Task: estimate the DFT (r2SCAN) result for L12 Fe3Ni.
Answer: atomic volume 11.7 Å³ per atom

Q: What does DFT (r2SCAN) give for Zr2SiSb3 (P-4m2)?
A: The ⟨ε2^inter⟩ (λ = 800–2500 nm) is 17.6, the mean absorption cross section per unit volume of a small sphere in water at wavelengths from 700 to 1350 nm is 4.0 μm² per μm³ and the mean absorption cross section per unit volume of a small sphere in water at wavelengths from 400 to 700 nm is 9.0 μm² per μm³.

Q: What does DFT (r2SCAN) give for La3Rh2Ge3 (Cmcm)?
A: The shear modulus of elasticity is 23 GPa and the Young's modulus of elasticity is 62 GPa.

Task: estimate the DFT (r2SCAN) result for InTa2Se4 (Imm2).
Answer: magnetization M 0.00 μB/atom

Task: estimate the DFT (r2SCAN) result for Sr3MoO6 (R-3).
Answer: maximum directional lattice thermal conductivity at 300 K from the Boltzmann transport equation with r2SCAN 5.64 W m⁻¹ K⁻¹

Q: What does DFT (r2SCAN) give for BiNi2O4 (Fd-3m)?
A: The formation energy per atom is -1.10 eV atom⁻¹.

Task: estimate the r2SCAN, with independent particles result for C15 ZrZn2 (Fd-3m).
Answer: film extinction coefficient at 193 nm 2.93, Re(ñ) of the film at 193 nm 1.37 and absorber thickness for OD = 3 at λ = 193 nm 37 nm

Q: What does Boltzmann equation in r2SCAN+U give for SrNi2F6 (P-31m) (remark: without scattering by spins)?
A: The lattice thermal conductivity anisotropy κ_max/κ_min at 300 K (r2SCAN+U, BTE) is 1.31, the κ_lat along the lowest-conductivity axis (T = 300 K, BTE, r²SCAN+U) is 3.62 W m⁻¹ K⁻¹ and the average lattice thermal conductivity at 300 K from the Boltzmann transport equation with r2SCAN+U is 4.37 W m⁻¹ K⁻¹.

Task: estimate the r2SCAN-L result for Sr2P2S6 (P21/c).
Answer: average ³¹P isotropic shielding 185 ppm and spread of ³¹P isotropic shieldings across sites 0 ppm

Task: estimate the vdW-DF-cx result for AsTe2Se6 (C2/m).
Answer: theoretical density 5.88 g/cm^3, decomposition energy (negative if stable) 41 meV/atom and density of states at the Fermi energy 0.47 per eV per atom

Q: What does DFT (r2SCAN) give for La2Pd2Al (C2/c)?
A: The theoretical density is 7.40 g/cm^3, the decomposition energy (negative if stable) is 16 meV/atom, the E_coh per atom is 4.76 eV atom⁻¹ and the density of states at the Fermi energy is 0.64 per eV per atom.

Q: What does DFT (r2SCAN) give for the YPt5Al2(114) surface (I4/mmm)?
A: The surface energy σ is 1.58 J m-2.

Task: estimate the DFT (r2SCAN) result for Ti3Mo (Cmcm).
Answer: bulk modulus B0 139 GPa

Q: What does hybrid DFT (HSE06) give for CaLa2PtO6 (P21/c)?
A: The calculated minimum direct band gap is 4.07 eV.

Task: estimate the r2SCAN+DMFT at 600 K with a fixed double counting result for LaMn2Ni3 (P6/mmm).
Answer: DMFT luminous transmittance of a 10 nm thick metallic film 22 %, paramagnetic gap from the DMFT optics calculation 0.0 eV, ratio of DMFT to DFT optical spectral weight up to 0.5 eV 58 %, absorption coefficient at a wavelength of 5000 nm from dynamical mean-field theory 25.7 per μm, 5000 nm optical reflectivity within DMFT 82 % and solar-weighted absorptance of a smooth, flat surface from dynamical mean-field theory 35.7 %

Q: What does r2SCAN+U give for LiMnVO4 (P4122)?
A: The bulk modulus B0 is 112 GPa.

Task: estimate the DFT (r2SCAN) result for the stannite Cu2CdSnS4(001) surface (I-42m).
Answer: ionization potential 5.14 eV

As measured, Sb2O3 (Fd-3m) has a refractive index of 2.09 (cubic, powder, at 589 nm, average index). As measured, Sb2O3 (valentinite, Pccn) has a size of the birefringence of 0.17 (single crystal).
Task: estimate the r2SCANh, of the electrons alone, at long wavelengths result for Sb2O3 (Fd-3m).
Answer: linear birefringence 0.000 and refractive index (RI) 1.977

Experiment gives Zn2PN3 (Cmc21) a band gap of 4.2 eV (powder, N K-edge X-ray emission and absorption spectroscopy).
Task: estimate the DD-r2SCANH with spin-orbit coupling result for wurtzite-derived Zn2PN3.
Answer: calculated band gap Eg 4.76 eV

Task: estimate the Boltzmann equation in r2SCAN+rVV10 result for SiTeS (P21/c).
Answer: proportion of κL due to wave-like phonon tunnelling at 300 K (Boltzmann equation, r2SCAN) 2.98 %, κL,max/κL,min at 300 K (r2SCAN, BTE) 4.08, lowest directional κL at 300 K (r2SCAN+vdW) 0.79 W m⁻¹ K⁻¹, mean fractional phonon linewidth ⟨Γ/ω⟩ at T = 300 K from vdW-corrected r²SCAN 1.3 % and lattice thermal conductivity (κxx + κyy + κzz)/3 at 300 K (r2SCAN, BTE) 1.90 W m⁻¹ K⁻¹

Q: What does HSEsol give for Tl5NdS4 (C2/m)?
A: The ε_inf is 8.53, the minimum optical phonon frequency at q = 0 is -7 cm^-1 and the max. Gamma-point phonon frequency (incl. LO/TO splitting) is 268 cm^-1.

Q: What does r2SCAN+rVV10 give for the Pd5Te2(40-1) surface (C2/m)?
A: The surface energy σ is 1.01 J m-2.

Q: What does DD-r2SCANH with spin-orbit coupling give for Ba2SrTeO6 (R-3)?
A: The difference between the lowest direct and fundamental band gaps (E_dir − Eg) in DD-r2SCANH is 0.12 eV.

Q: What does HSE06+D3 give for Mg2Ga2SeS4 (P-3m1)?
A: The calculated band gap Eg is 1.51 eV.